Crystal & Symmetry & observed & Method & Remark & Atomic volume [Å^3/atom] \\
\hline
Mn4GaAl5 & C2/m & - & DFT (r2SCAN) & - & 15.1 \\
monoclinic WPdAu$_3$ & Cm & - & DFT (PBEsol) & - & 16.0 \\
rhombohedral SrTiO$_3$ & R$\bar{3}$ & SrTiO3 (Pm-3m): volume 11.85 Å³/atom (diffraction) & rigid-ion Morse (force field) & - & 13.7 \\
hexagonal MgSc$_6$Sn & P$\bar{6}$m2 & - & SCAN+rVV10 & - & 23.2 \\
trigonal Pd$_3$AgCu$_4$In$_4$ & P3m1 & - & SevenNet-0 (machine-learned potential) & - & 16.4 \\
β-MoB & Cmcm & MoB (I41/amd): volume 10.23 Å³/atom (diffraction) & DFT (PBEsol) & - & 10.2 \\
Mn3FeAu8Zn4 & Pm-3m & - & MACE-MPA-0 (machine-learned potential) & - & 16.2 \\
Sr2P & R-3m & - & DFT (PBEsol) & - & 40.7 \\
TeSe2 & R-3m & - & optPBE-vdW & - & 29.1 \\
tetragonal HfTa$_3$ & P4/mmm & - & DFT (r2SCAN) & - & 18.9 \\
tetragonal Ru$_2$Ni$_2$Cu & I4/mmm & - & PET-OMat-S (machine-learned potential) & - & 12.3 \\
monoclinic YIn$_2$GaAl$_3$N$_7$ & Cm & - & DFT (PBEsol) & - & 12.8 \\
monoclinic SrNb$_2$O$_6$ & C2/m & SrNb2O6 (P21/c): volume 13.18 Å³/atom (diffraction) & DFT (PBEsol) & - & 14.6 \\
orthorhombic Fe$_2$Pd$_3$Pt$_3$ & Fmmm & - & DFT (r2SCAN) & not the ground state & 14.5 \\
tetragonal Sn$_2$SiGeO$_8$ & I$\bar{4}$m2 & - & rigid-ion Morse (force field) & - & 11.2 \\
tetragonal TaAl$_6$ & I4/mmm & - & DFT (r2SCAN) & - & 16.2 \\
orthorhombic Pt$_5$NiGe$_4$ & Amm2 & - & DFT (PBEsol) & - & 15.5 \\
monoclinic Ta$_3$MoIr$_8$Co$_4$ & Cm & - & DFT (PBEsol) & - & 13.7 \\
tetragonal Nb$_2$Ru$_4$LiIn & P4/mmm & - & optPBE-vdW & - & 15.4 \\
orthorhombic PdAu$_5$InSb & Amm2 & - & DFT (LDA) & - & 17.7 \\
orthorhombic CdZr$_3$ & Fmmm & - & DFT (r2SCAN) & - & 22.1 \\
tetragonal CaMgCu & P4/nmm & - & PET-OMat-S (machine-learned potential) & - & 23.2 \\
orthorhombic Ti$_3$Co$_2$Si$_3$ & Cmcm & - & MACE-MPA-0 (machine-learned potential) & - & 13.6 \\
Sr2SbBr & R-3m & - & BEEF-vdW & - & 38.6 \\
pyrite-type PtO$_2$ & - & - & DFT (r2SCAN) & - & 10.0 \\
monoclinic Mg$_2$Sn$_2$GeO$_8$ & C2/m & - & DFT (r2SCAN) & - & 11.7 \\
orthorhombic SrZrSe$_3$ & Pnma & - & SevenNet-l3i5 (machine-learned potential) & - & 26.6 \\
monoclinic Ti$_3$MoCo$_2$Si$_2$Ge & Pm & - & SevenNet-0 (machine-learned potential) & - & 14.0 \\
tetragonal Mg$_4$In$_2$N & I4$_1$/amd & - & MACE-MPA-0 (machine-learned potential) & - & 18.2 \\
monoclinic Sn$_{11}$Si & C2 & - & DFT (r2SCAN) & - & 30.0 \\
orthorhombic AlBP$_2$ & Pmn2$_1$ & - & DFT (PBEsol) & - & 15.5 \\
cubic MgFe$_3$C & Pm$\bar{3}$m & - & DFT (PBEsol) & - & 10.8 \\